With PBE, we obtain for tetragonal B1 Fe2 (I4/mcm) (remark: doubtful) a volume of 9.1 Å³ per atom. In the lab, B1 Fe2 (I4/mcm) shows a volume of 9.24 Å³/atom (diffraction).
With LDA, we obtain for monoclinic Ir1 Si4 Ti3 (Pm) (-1.5% strain applied along the [100] axis) a volume of 13.7 Å³ per atom.
Calculations on alpha-Si3N4 (P31c) with PBE yield a lattice constant a of 7.834 Å, a lattice constant c of 5.678 Å, a density of 3.087 g/cm³, a mean distance to the nearest neighbour of 1.745 Å and a shortest distance from Si to another atom of 1.739 Å. Measurements on it find a = 7.748, c = 5.617 Å (α, polycrystal, X-ray diffraction) and a density of 3.2 g/cm³ (α, 300 K).
Calculations on trigonal C5 Mo1 Si4 (P3m1) (+3% strain applied along the [0001] axis) with MACE-MPA-0 (machine-learned potential) yield a volume of 11.2 Å³ per atom.
Calculations on tetragonal ordered Sc<sub>0.75</sub>In<sub>0.25</sub>N (P4/mmm) with PBEsol (remark: without LO-TO splitting) yield a highest zone-center phonon frequency of 611 cm⁻¹.
With PBE, we obtain for monoclinic Al1 Ga2 N3 (Cm) ((001) plane strained biaxially by +0.75%) an energy relative to the unstrained cell of 1.315 meV/atom and a mean in-plane stress, positive in tension of 2.557 GPa.
With PBE, we obtain for orthorhombic ordered GaP<sub>0.25</sub>As<sub>0.5</sub>Sb<sub>0.25</sub> (Amm2) a formation energy of -0.28 eV per atom.
Calculations on β-Zn<sub>2</sub>V<sub>2</sub>O<sub>7</sub> with PBE+U (remark: doubtful) yield a hole mass (harmonic mean over directions) of 2.481 m_e.
Calculations on monoclinic ordered InP<sub>0.25</sub>As<sub>0.5</sub>Sb<sub>0.25</sub> (Cm) with PET-OMAD-S (machine-learned potential) yield a bulk modulus of 52 GPa.
With PBEsol, we obtain for monoclinic Al1 O4 Ta1 (C2/c) ((001) plane strained biaxially by +1.5%) (remark: doubtful) a hole mass (harmonic mean over directions) of 0.976 m_e.
Calculations on cubic Ta (Im-3m) with PBEsol yield a bulk modulus of 205 GPa. Experiment gives Ta (Im-3m) a bulk modulus of 196.3 GPa (bcc, polycrystal, 298 K).
Calculations on orthorhombic ordered Hf<sub>0.5</sub>Zr<sub>0.5</sub>MoO<sub>4</sub> (C222) with MACE-MPA-0 (machine-learned potential) yield a volume of 14.2 Å³ per atom.